Calculated properties

When hcp hafnium (under an applied pressure of 6 GPa) is calculated with GGA-PBEsol, the C$_{13}$ is 89.91 GPa, the C$_{33}$ is 237.3 GPa, the C$_{44}$ is 50.19 GPa, the VRH Poisson's ratio is 0.311, the longitudinal acoustic velocity (polycrystalline average) is 3.837 km/s and the aggregate shear-wave velocity V$_{S}$ is 2.011 km/s. Measurements on Hf (P63/mmc) at ambient pressure find a C33 of 197 GPa (experimental value quoted from Landolt-Börnstein), a C44 of 55.7 GPa and a Poisson's ratio of 0.26 (293 K). Measurements on Hf (hcp, P63/mmc) at ambient pressure find a C13 of 66.1 GPa (single crystal, 298 K, contains 4.1 mass% Zr), a longitudinal speed of sound of 3671 m/s, or 3.671 km/s (293 K) and a transverse speed of sound of 2000 m/s.
We ran GGA-PBEsol on GaAlN$_{2}$ [P3m1, trigonal] ((0001) plane strained biaxially by +1.2%) and found that its C$_{13}$ is 91.97 GPa, its C$_{33}$ is 353.4 GPa, its C$_{44}$ is 99.62 GPa, its E$_{strained}$ − E$_{unstrained}$ is 4.029 meV per atom, its average in-plane stress (σ$_{xx}$ + σ$_{yy}$)/2 (tensile > 0) is 5.086 GPa and its VRH Poisson's ratio is 0.246.
When TaTiC2 [P4/mmm] is calculated with DFT-LDA, the C$_{13}$ is 119.9 GPa, the C$_{33}$ is 741.5 GPa, the C$_{44}$ is 204.1 GPa, the VRH Poisson's ratio is 0.204, the longitudinal acoustic velocity (polycrystalline average) is 7.933 km/s and the aggregate shear-wave velocity V$_{S}$ is 4.837 km/s.
We ran GGA-PBEsol on Mo2SiP [P-6m2] and found that its C$_{13}$ is 179.5 GPa, its C$_{33}$ is 443.8 GPa, its C$_{44}$ is 191.5 GPa, its unscreened plasma energy averaged over polarisation directions is 4.298 eV, its basal-plane Drude plasma energy ħω_p is 4.361 eV and its Drude plasma energy ħω_p along the c axis is 4.169 eV.
We ran GGA-PBEsol on MoW$_{2}$ [I4/mmm, tetragonal] and found that its C$_{13}$ is 201.5 GPa, its C$_{33}$ is 532.1 GPa, its C$_{44}$ is 135.7 GPa, its VRH Poisson's ratio is 0.297, its longitudinal acoustic velocity (polycrystalline average) is 5.547 km/s and its aggregate shear-wave velocity V$_{S}$ is 2.982 km/s.
When BeCdZnTe3 [P3m1] is calculated with GGA-PBE, the C$_{13}$ is 25.94 GPa, the C$_{33}$ is 91.06 GPa, the C$_{44}$ is 18.57 GPa, the VRH Poisson's ratio is 0.292, the longitudinal acoustic velocity (polycrystalline average) is 3.633 km/s and the aggregate shear-wave velocity V$_{S}$ is 1.970 km/s.
When GaInN$_{2}$ [I$\bar{4}$2d, tetragonal] is calculated with GGA-PBEsol, the C$_{13}$ is 131.0 GPa, the C$_{33}$ is 206.4 GPa, the C$_{44}$ is 112.0 GPa, the VRH Poisson's ratio is 0.295, the H$_{V}$ (empirical estimate) is 11.39 GPa and the longitudinal acoustic velocity (polycrystalline average) is 6.248 km/s.
We ran GGA-PBEsol on LiBeSb [P4/nmm] and found that its C$_{13}$ is 20.16 GPa, its C$_{33}$ is 62.78 GPa, its C$_{44}$ is 23.75 GPa, its VRH Poisson's ratio is 0.273, its longitudinal acoustic velocity (polycrystalline average) is 4.148 km/s and its aggregate shear-wave velocity V$_{S}$ is 2.318 km/s.
We ran GGA-PBEsol on MoVC2 [P-3m1] and found that its C$_{13}$ is 254.4 GPa, its C$_{33}$ is 665.3 GPa, its C$_{44}$ is 250.5 GPa, its VRH Poisson's ratio is 0.247, its longitudinal acoustic velocity (polycrystalline average) is 9.058 km/s and its aggregate shear-wave velocity V$_{S}$ is 5.250 km/s.
When MoSi2-type HfPd$_{2}$ is calculated with GGA-PBEsol, the C$_{13}$ is 135.8 GPa, the C$_{33}$ is 281.7 GPa, the C$_{44}$ is 69.63 GPa and the VRH Poisson's ratio is 0.391.
When TaSiC$_{2}$ [P$\bar{4}$m2, tetragonal] is calculated with r²SCAN, the C$_{13}$ is 144.6 GPa, the C$_{33}$ is 343.1 GPa, the C$_{44}$ is 77.37 GPa, the VRH Poisson's ratio is 0.347, the longitudinal acoustic velocity (polycrystalline average) is 6.162 km/s and the aggregate shear-wave velocity V$_{S}$ is 2.979 km/s.
When Hf2CP [P-3m1] is calculated with r²SCAN, the C$_{13}$ is 103.3 GPa, the C$_{33}$ is 343.4 GPa, the C$_{44}$ is 64.70 GPa, the unscreened plasma energy averaged over polarisation directions is 3.618 eV, the basal-plane Drude plasma energy ħω_p is 3.736 eV and the Drude plasma energy ħω_p along the c axis is 3.370 eV.
We ran r²SCAN on Cu$_{2}$RhAg [P3m1, trigonal] and found that its C$_{13}$ is 105.4 GPa, its C$_{33}$ is 256.8 GPa, its C$_{44}$ is 39.93 GPa, its unscreened plasma energy averaged over polarisation directions is 6.554 eV, its basal-plane Drude plasma energy ħω_p is 7.121 eV and its Drude plasma energy ħω_p along the c axis is 5.237 eV.
We ran GGA-PBEsol on GaAl$_{2}$As$_{2}$Sb [I$\bar{4}$m2, tetragonal] and found that its C$_{13}$ is 47.29 GPa, its C$_{33}$ is 97.05 GPa, its C$_{44}$ is 44.54 GPa, its VRH Poisson's ratio is 0.265, its H$_{V}$ (empirical estimate) is 5.367 GPa and its longitudinal acoustic velocity (polycrystalline average) is 5.029 km/s.
When tetragonal PbTiO3 [P4mm] (+2% biaxial strain in the (001) plane) is calculated with GGA-PBEsol, the C$_{13}$ is 69.64 GPa, the C$_{33}$ is 83.41 GPa, the C$_{44}$ is 6.49 GPa, the E$_{strained}$ − E$_{unstrained}$ is 4.526 meV per atom and the VRH Poisson's ratio is 0.367. As measured, unstrained PbTiO3 (P4mm) has a C13 of 99 GPa (single crystal, Brillouin scattering), a C33 of 105 GPa (single crystal, Brillouin scattering) and a C44 of 65 GPa (single crystal, Brillouin scattering). As measured, unstrained PbTiO3 (perovskite, P4mm) has a Poisson's ratio of 0.2 (ceramic, approximate).
When In2AlN3 [P-3m1] (-2.4% uniaxial strain along [0001]) is calculated with GGA-PBEsol, the C$_{13}$ is 118.9 GPa, the C$_{33}$ is 431.3 GPa, the C$_{44}$ is 126.2 GPa, the E$_{strained}$ − E$_{unstrained}$ is 7.834 meV per atom, the uniaxial stress (tension positive) is -9.255 GPa and the VRH Poisson's ratio is 0.261.
When TiMoN$_{2}$ [P$\bar{6}$m2, hexagonal] is calculated with GGA-PBEsol, the C$_{13}$ is 146.0 GPa, the C$_{33}$ is 763.1 GPa, the C$_{44}$ is 222.2 GPa, the VRH Poisson's ratio is 0.221, the longitudinal acoustic velocity (polycrystalline average) is 9.269 km/s and the aggregate shear-wave velocity V$_{S}$ is 5.550 km/s.
We ran r²SCAN on SrMgSi [P$\bar{6}$m2, hexagonal] and found that its C$_{13}$ is 14.46 GPa, its C$_{33}$ is 58.09 GPa, its C$_{44}$ is 19.51 GPa, its VRH Poisson's ratio is 0.235, its longitudinal acoustic velocity (polycrystalline average) is 5.172 km/s and its aggregate shear-wave velocity V$_{S}$ is 3.044 km/s.
When RhCuAl2 [P4/mmm] is calculated with GGA-PBEsol, the C$_{13}$ is 143.5 GPa, the C$_{33}$ is 205.3 GPa, the C$_{44}$ is 111.1 GPa, the unscreened plasma energy averaged over polarisation directions is 6.015 eV, the basal-plane Drude plasma energy ħω_p is 5.456 eV and the Drude plasma energy ħω_p along the c axis is 7.001 eV.
When Ga$_{2}$AlBN$_{4}$ [P$\bar{4}$2m, tetragonal] is calculated with GGA-PBEsol, the C$_{13}$ is 167.8 GPa, the C$_{33}$ is 333.0 GPa, the C$_{44}$ is 186.9 GPa, the VRH Poisson's ratio is 0.244, the H$_{V}$ (empirical estimate) is 21.14 GPa and the longitudinal acoustic velocity (polycrystalline average) is 9.046 km/s.
When α-germanium telluride ((0001) plane strained biaxially by -0.8%) is calculated with GGA-PBEsol, the C$_{13}$ is 26.67 GPa, the C$_{33}$ is 56.86 GPa, the C$_{44}$ is 45.29 GPa, the E$_{strained}$ − E$_{unstrained}$ is 1.097 meV per atom, the average in-plane stress (σ$_{xx}$ + σ$_{yy}$)/2 (tensile > 0) is -0.829 GPa and the VRH Poisson's ratio is 0.194. When unstrained GeTe (rhombohedral, R3m) is measured, the Poisson's ratio is 0.25 (ceramic, 300 K, derived from ultrasonic sound velocities).
When RbInTe2 [I4/mcm] is calculated with GGA-PBEsol, the C$_{13}$ is 8.04 GPa, the C$_{33}$ is 49.08 GPa, the C$_{44}$ is 9.21 GPa, the VRH Poisson's ratio is 0.252, the longitudinal acoustic velocity (polycrystalline average) is 2.450 km/s and the aggregate shear-wave velocity V$_{S}$ is 1.412 km/s.
We ran GGA-PBE on CdZn$_{2}$Se$_{2}$Te [P3m1, trigonal] and found that its C$_{13}$ is 29.08 GPa, its C$_{33}$ is 89.55 GPa, its C$_{44}$ is 17.71 GPa, its VRH Poisson's ratio is 0.311, its longitudinal acoustic velocity (polycrystalline average) is 3.751 km/s and its aggregate shear-wave velocity V$_{S}$ is 1.966 km/s.
We ran GGA-PBE on TiTaGe$_{2}$ [R$\bar{3}$m, rhombohedral] and found that its C$_{13}$ is 112.6 GPa, its C$_{33}$ is 161.9 GPa, its C$_{44}$ is 96.83 GPa, its VRH Poisson's ratio is 0.323, its longitudinal acoustic velocity (polycrystalline average) is 4.758 km/s and its aggregate shear-wave velocity V$_{S}$ is 2.430 km/s.
We ran GGA-PBEsol on TaVC2 [P-6m2] and found that its C$_{13}$ is 157.0 GPa, its C$_{33}$ is 729.3 GPa, its C$_{44}$ is 70.96 GPa, its unscreened plasma energy averaged over polarisation directions is 4.922 eV, its basal-plane Drude plasma energy ħω_p is 5.434 eV and its Drude plasma energy ħω_p along the c axis is 3.690 eV.
We ran GGA-PBEsol on NiCuAl$_{2}$ [P4/mmm, tetragonal] and found that its C$_{13}$ is 132.0 GPa, its C$_{33}$ is 188.9 GPa, its C$_{44}$ is 117.9 GPa, its unscreened plasma energy averaged over polarisation directions is 6.662 eV, its basal-plane Drude plasma energy ħω_p is 6.887 eV and its Drude plasma energy ħω_p along the c axis is 6.187 eV.
When hexagonal close-packed magnesium is calculated with GGA-PBEsol, the C$_{13}$ is 21.98 GPa, the C$_{33}$ is 73.25 GPa, the C$_{44}$ is 19.88 GPa, the VRH Poisson's ratio is 0.275, the longitudinal acoustic velocity (polycrystalline average) is 6.017 km/s and the aggregate shear-wave velocity V$_{S}$ is 3.351 km/s. In the lab, Mg (P63/mmc) shows a C13 of 21.6 GPa (hexagonal, single crystal), a C33 of 61.35 GPa (single crystal, 300 K), a C44 of 16.4 GPa (hcp, single crystal), a Poisson's ratio of 0.29 (hcp, polycrystal), a longitudinal speed of sound of 5.77 km/s (ultrasonic) and a transverse speed of sound of 3.08 km/s.
We ran r²SCAN on AuCuSn$_{2}$ [P$\bar{3}$m1, trigonal] and found that its C$_{13}$ is 59.87 GPa, its C$_{33}$ is 168.6 GPa, its C$_{44}$ is 41.96 GPa, its unscreened plasma energy averaged over polarisation directions is 7.893 eV, its basal-plane Drude plasma energy ħω_p is 8.282 eV and its Drude plasma energy ħω_p along the c axis is 7.051 eV.
We ran r²SCAN+D3(BJ) on InGaAlP3 [P3m1] and found that its C$_{13}$ is 44.57 GPa, its C$_{33}$ is 170.3 GPa, its C$_{44}$ is 40.19 GPa, its VRH Poisson's ratio is 0.269, its H$_{V}$ (empirical estimate) is 6.928 GPa and its longitudinal acoustic velocity (polycrystalline average) is 6.148 km/s.
We ran r²SCAN on BaAlGa [P$\bar{6}$m2, hexagonal] and found that its C$_{13}$ is 15.90 GPa, its C$_{33}$ is 71.28 GPa, its C$_{44}$ is 25.71 GPa, its unscreened plasma energy averaged over polarisation directions is 2.853 eV, its basal-plane Drude plasma energy ħω_p is 3.300 eV and its Drude plasma energy ħω_p along the c axis is 1.623 eV.
When TaNbC [P3m1, trigonal] is calculated with GGA-PBEsol, the C$_{13}$ is 138.9 GPa, the C$_{33}$ is 481.8 GPa, the C$_{44}$ is 103.7 GPa, the unscreened plasma energy averaged over polarisation directions is 3.000 eV, the basal-plane Drude plasma energy ħω_p is 2.905 eV and the Drude plasma energy ħω_p along the c axis is 3.182 eV.
We ran GGA-PBEsol on TiRhCoAl [P4mm, tetragonal] and found that its C$_{13}$ is 152.9 GPa, its C$_{33}$ is 316.5 GPa, its C$_{44}$ is 89.34 GPa, its unscreened plasma energy averaged over polarisation directions is 3.275 eV, its basal-plane Drude plasma energy ħω_p is 3.690 eV and its Drude plasma energy ħω_p along the c axis is 2.224 eV.